Simulation summary

compound, space group, system, method, remark, result, experiment
zirconium(III) chloride, "P6₃/mcm, No. 193", +1.5% uniaxial strain along [1-100], PBE+D3(BJ), -, volume per atom 26.4 A^3/atom, unstrained ZrCl3 (C2/m): volume = 40.84 Å³/atom (diffraction)
Li₂BiNbO₆, "P4/m, No. 83", -, DFT-r2SCAN, -, volume per atom 12.0 A^3/atom, -
YScAl₄N₆, "Cm, No. 8", -0.75% biaxial strain in the (001) plane, DFT-PBE, -, calculated minimum vertical band gap 1.681 eV, -
ZrNi6Ge6, P6/mmm, -, DFT-PBE, -, maximum site-projected spin moment 0.000 Bohr magnetons, -
ordered W₀.₅Mo₀.₅Te₂, "P-6m2, No. 187", +3.6% shear strain between [1-100] and [0001], rev-vdW-DF2, doubtful, m_e* 0.46 m_e, -
ordered Hf₀.₅Ti₀.₅C, "Cmmm, No. 65", -, DFT-PBE, -, density of states within about 0.2 eV of the Fermi energy 0.259 states/eV per atom, -
magnesium germanium nitride, "P3m1, No. 156", -, DFT-HSE06, -, calculated minimum vertical band gap 1.435 eV, "MgGeN2 (Pna21): band gap = 4.28 eV (film, optical transmittance)"
NiRhCo₂, "P3m1, No. 156", on the lattice of RuRhCo2, DFT-PBE, -, net spin moment 1.18 μ_B/atom, -